- t-zirconia, (100) surface, 5.4 Å thick: PBE0@PBE calculated energy band gap 5.1 eV [measured: bulk ZrO2 (tetragonal, P42/nmc): band gap = 5.8 eV]
- Pb2SO, two-dimensional crystal: HSE calculated energy band gap 2.0 eV
- CdCl2-type cobalt chloride, two-dimensional crystal, 3-layer: rev-vdW-DF2 (remark: doubtful: the gap is so narrow that the bands may be crossed or inverted) calculated energy band gap 0.1 eV [measured: CoCl2 (R-3m): band gap = 3.9 eV (film, 1 layer, scanning tunnelling spectroscopy at low temperature)]
- NaLiSe (sodium lithium selenide) (F-43m): HSE06@PBE calculated energy band gap 3.4 eV
- SnSi2Ge3 (Imm2), (010) surface, 6.1-Å-thick slab passivated with hydrogen: GGA-PBEsol calculated energy band gap 0.9 eV
- LiP5 (lithium phosphide) (Pna21), (100) surface, 5.3 Å thick: HSE calculated energy band gap 1.3 eV
- coloradoite (mercury telluride), (110) surface, 4.6 Å thick: HSE calculated energy band gap 2.0 eV [measured: bulk HgTe (zincblende, F-43m): band gap = 0.0 eV (298 K, zero-gap, direct)]
- MgCdSe2 (I-42d), (110) surface, 8.5 Å film: PBE0@PBE calculated energy band gap 3.6 eV
- CuFe (R-3m): GGA-PBEsol calculated energy band gap 0.0 eV
- 4H-tin diselenide, two-dimensional crystal, 1 layer thick: GGA-PBE calculated energy band gap 0.8 eV [measured: bulk SnSe2 (phase not stated): band gap = 1.0 eV (indirect, bulk)]
- NaLiNb2O6 (sodium lithium niobium oxide) (R3): HSE06@PBE calculated energy band gap 5.1 eV
- Ca3AsPO8 (R3m): HSE06@PBE calculated energy band gap 6.4 eV